PbMg3S2Se2 in Cmmm was studied in AM05 (remark: doubtful), where its mean electron effective mass equals 0.20 m_e.
Measurements on CdZn3O4 (alloy, P63mc) find a band gap of 2.46 eV (film, near-band-edge luminescence). Within r²SCAN+D3(BJ), CdZn3O4 in Cm (on the lattice of MgZn3O4) is found to have a theoretical smallest direct gap of 0.840 eV.
VPtTe4 in P2/m (+3% biaxial strain in the (100) plane, other dimensions held) was studied in PBE+D3(BJ), where its mean distance to the nearest neighbour equals 2.722 Å, its shortest distance from Te to its first shell of neighbours equals 2.699 Å and its longest distance from Te to its first shell of neighbours equals 2.756 Å.
In the lab, Fe (Im-3m) shows a band gap of 0 eV (a metal, no gap). bcc Fe in Im-3m was studied in optB86b-vdW, where its theoretical band gap equals 0.00 eV.
Within PBE, Pt4NiSi5 in P3m1 is found to have a volume of 16.0 Å³/atom.
Li2NbOsSe6 in R3 was studied in LDA, where its volume equals 19.2 Å³/atom.
Within LDA, Mg2ZnO3 in P-3m1 (+2% biaxial strain in the (0001) plane) is found to have a mean electron effective mass of 0.31 m_e.
Within PBE, beta-AlGaO3 in C2/m is found to have a volume of 10.2 Å³/atom.
Within PBE, HgIn in R-3m (-0.75% biaxial strain in the (0001) plane) (remark: doubtful) is found to have an energy relative to the unstrained cell of 0.204 meV/atom.
InGa3Se2S2 in P3m1 (-1.5% uniaxial strain along [1-100]) was studied in PBE0@PBE, where its theoretical smallest direct gap equals 2.522 eV.
Within PW91, WS2 in P21/c (-3% uniaxial strain along [001]) is found to have a density of states within about 0.4 eV of the Fermi level of 0.241 states/eV per atom.
LiBS2 in R3m was studied in PBE, where its formation energy equals -0.54 eV/atom.
LiAlO2 in P41212 (+0.8% biaxial strain in the (001) plane) was studied in PBE0@PBE, where its theoretical smallest direct gap equals 7.145 eV.
Mg5Ge3O8 in Cm (at 1 GPa) was studied in HSE06@PBE, where its theoretical smallest direct gap equals 2.718 eV.
PbIn2ZrO6 in R32 was studied in SevenNet-l3i5+D3(BJ) (machine-learned potential), where its volume equals 13.6 Å³/atom.
Cs2BiPO4 in C2 was studied in PBE (remark: doubtful), where its lattice constant b equals 9.857 Å.
A two-dimensional structure of HfSnS2Se2 (+1.6% biaxial strain in its plane) was studied in PW91, where its density of states within about 0.2 eV of the Fermi level equals 0.105 states/eV per atom.
Within PBEsol, ScGa5N6 in Cm is found to have a mean electron effective mass of 0.21 m_e.
VInO3 in R3c was studied in CHGNet 0.3.0 (machine-learned potential), where its volume equals 11.9 Å³/atom.
When K (Im-3m) is measured, the bulk modulus is 3.2 GPa (isothermal). face-centered cubic K was studied in PET-OMAD-S (machine-learned potential), where its bulk modulus equals 3 GPa.
Hf2Cr3CN4 in R-3m (on the lattice of Hf2Ti3CN4) was studied in LDA, where its net magnetic moment equals 0.80 μB/atom.
Within PBEsol, Zn5S3Se2 in R3m (at 3 GPa) is found to have a lowest optical phonon at the zone centre (negative if imaginary) of 38.50 cm⁻¹ and a mean electronic relative permittivity of 6.538.
PdPtGeSi in Pm was studied in PBEsol, where its density of states within about 0.4 eV of the Fermi level equals 0.264 states/eV per atom.
Within SevenNet-l3i5 (machine-learned potential), Sr2SnTiO6 in Pmm2 (remark: without LO-TO splitting) is found to have a highest zone-center phonon frequency of 733 cm-1.